Simulation summary

Crystal	Space group	Method	Maximum magnetic moment on an individual atom [μB]	Saturation magnetization [T]	Unsigned degree of spin polarisation at E$_F$ [%]	Energy change from FM to the most stable non-FM ordering [meV per magnetic atom]	experiment
CoCrAsO$_6$	P4$_2$nm	GGA-PBE	1.71	0.28	100	7	-
Ba2MnReO6	Fm-3m	r²SCAN	4.11	0.34	100	88	saturation moment per atom = 0.391 μB